Q: What does HSE give for W<sub>2</sub>CrS<sub>4</sub>Se<sub>2</sub> in No. 156?
A: The theoretical band gap is 1.07 eV.

Q: What does HSE give for Ag<sub>12</sub>Ga<sub>3</sub>Au in No. 42?
A: The theoretical band gap is 0.00 eV.

Experimentally, SnSe (orthorhombic Pnma layered) at ambient pressure has a band gap of 0.86 eV (300 K, earlier reports).
Q: What does HSE give for beta-tin selenide (0.5 GPa)?
A: The theoretical band gap is 0.44 eV.

Experimentally, unstrained RuO2 (P42/mnm) has a band gap of 0 eV (a metal, no gap).
Q: What does optB88-vdW give for rutile ruthenium dioxide ((001) biaxial strain, ε<sub>∥</sub> = -3%, ε<sub>⊥</sub> = 0)?
A: The theoretical band gap is 0.00 eV.

When Au3Cu (ordered L1_2, Pm-3m) is measured, the band gap is 0 eV (metallic, no gap).
Q: What does BEEF-vdW give for Au<sub>3</sub>Cu in No. 139?
A: The theoretical band gap is 0.00 eV.

Q: What does HSE give for ordered AcY<sub>2</sub>O<sub>4</sub>I<sub>0.5</sub>Br<sub>0.5</sub> in No. 139 (with the lattice vectors of Ac<sub>2</sub>La<sub>4</sub>O<sub>8</sub>IBr)?
A: The theoretical band gap is 3.49 eV.

Q: What does HSE give for ordered SnW<sub>0.5</sub>Mo<sub>0.5</sub>Se<sub>4</sub> in No. 156 (with the lattice vectors of Sn<sub>2</sub>WMoS<sub>8</sub>)?
A: The theoretical band gap is 0.00 eV.

Q: What does HSE give for ZnIn2S2TeSe in P1?
A: The theoretical band gap is 1.93 eV.

Q: What does HSE give for Ru<sub>2</sub>NiSn<sub>3</sub> in No. 65 (with the lattice vectors of Fe<sub>2</sub>NiSn<sub>3</sub>)?
A: The theoretical band gap is 0.00 eV.

Task: estimate the HSE result for NbPd<sub>2</sub> in No. 71 (uniaxial strain ε = +1% along [100]).
Answer: theoretical band gap 0.00 eV

Task: estimate the rev-vdW-DF2 result for LaPtGaSi in No. 63.
Answer: theoretical band gap 0.00 eV

Q: What does GGA-PBEsol give for Zr<sub>3</sub>TaNb<sub>8</sub> in No. 160?
A: The theoretical band gap is 0.00 eV.

Task: estimate the HSE06+D3 result for arsenic trichloride in No. 148 (6 GPa).
Answer: theoretical band gap 4.18 eV

Q: What does HSE give for IrPtAg<sub>2</sub>Al<sub>4</sub> in No. 99 (uniaxial strain ε = +1.5% along [100])?
A: The theoretical band gap is 0.00 eV.

Experimentally, unstrained KAuPSe3 (C2/m) has a band gap of 1.93 eV (powder, 295 K, diffuse reflectance absorption edge).
Task: estimate the HSE result for KAuPSe3 in C2/m (+2.4% uniaxial strain along [100]).
Answer: theoretical band gap 2.03 eV

Q: What does HSE give for Ti<sub>4</sub>PtS<sub>10</sub> in No. 12?
A: The theoretical band gap is 0.85 eV.

Q: What does r²SCAN give for MnCu<sub>2</sub> in No. 62 (with the lattice vectors of MnPt<sub>2</sub>)?
A: The theoretical band gap is 0.00 eV.

Q: What does HSE give for YLuBi<sub>2</sub> in No. 123 (with the lattice vectors of YUBi<sub>2</sub>)?
A: The theoretical band gap is 0.00 eV.

Q: What does LAK give for Mn<sub>5</sub>FeC<sub>2</sub> in No. 31?
A: The theoretical band gap is 0.00 eV.

Q: What does r²SCAN+D4 give for Sr<sub>2</sub>AuP in No. 160?
A: The theoretical band gap is 0.57 eV.

Q: What does HSE06+D3 give for C6I6 in P21/c (-1.5% biaxial strain in the (001) plane)?
A: The theoretical band gap is 2.06 eV.

Experiment gives unstrained MnCo2Ge (L21 Heusler, Fm-3m) a band gap of 0 eV (metallic, no gap).
Task: estimate the PBEsol+DMFT result for MnCo<sub>2</sub>Ge in No. 225 (biaxially strained by +1.6% in the (001) plane).
Answer: theoretical band gap 0.00 eV

Task: estimate the M05 result for magnesium gallate in No. 62 (strained +1.12% in shear between [100] and [010]).
Answer: theoretical band gap 5.74 eV

Q: What does HSE give for Sr<sub>3</sub>TiFe<sub>2</sub>O<sub>9</sub> in No. 123?
A: The theoretical band gap is 0.00 eV.